Simulation summary

With PBE, we obtain for cubic KBH4 [F-43m] (+2% uniaxial strain along [110], other dimensions held) an ε(0) of 5.6.
With LDA, we obtain for a two-dimensional structure of CrSiTe₃ a highest spin magnetic moment among all atomic sites of 3.530 Bohr magnetons.
With PBE, we obtain for CuZnO₂ [P4/nmm] a DOS near EF (about ±0.2 eV) of 0.307 states/eV per atom.
Measurements on ZrSi (Pnma) find a formation enthalpy of -37 kcal/mol (FeB type, 298 K). Calculations on α-ZrSi [Pnma] with r2SCAN yield a formation energy from the elements of -0.98 eV per atom.
With HSE06, we obtain for MgCdTe2 [R3m] (+0.75% biaxial strain in the (0001) plane) a calculated direct band gap of 2.147 eV.
With PBE, we obtain for Co₂Au [I4/mmm] a lowest zone-center optical phonon frequency (negative if imaginary) of 99.84 cm⁻¹.
When PtGa2 (Fm-3m) is measured, the volume is 17.21 Å³/atom (diffraction). With PET-MAD-S 1.6 (machine-learned potential), we obtain for PtGa₂ [P4/mmm] a V/N of 16.8 Å3/atom.
Calculations on Zr3GeO8 [I-42m] (-1% uniaxial strain along [110]) with PET-MAD-S 1.6 (machine-learned potential) yield an energy difference ΔE with respect to the unstrained lattice of 0.987 meV per atom and a σ (uniaxial, tension positive) of -2.958 GPa.
Calculations on Ga₂B₂N₃As [Pmm2] (at 6 GPa) with GLLB-SC yield a calculated direct band gap of 2.274 eV.
Calculations on HInO₂ [Pmn2₁] (-2.4% biaxial strain in the (001) plane) with PBE (remark: without LO-TO splitting) yield an ω_max(Γ) of 2189 cm⁻¹.
With r2SCAN, we obtain for MgS [P6₃mc] an average electron effective mass of 0.28 m_e.
Calculations on Sr₂FeBiO₆ [P4/mmm] (on the lattice of Sr2FeNbO6) with PBEsol yield a total magnetic moment per atom of 0.33 μ_B/atom.
Calculations on Ge2C3 [R3m] (-2.25% biaxial strain in the (0001) plane) with rev-vdW-DF2 yield a V/N of 10.7 Å3/atom.
Calculations on In₂CuSn [Fm-3m] with MACE-MPA-0 (machine-learned potential) yield a formation energy from the elements of 0.22 eV per atom.
Calculations on Ge-III with GFN1-xTB (tight binding) yield a calculated direct band gap of 0.597 eV.
With LAK, we obtain for a two-dimensional structure of SrBi₂O₄ an E_vac − E_VBM of 4.91 eV.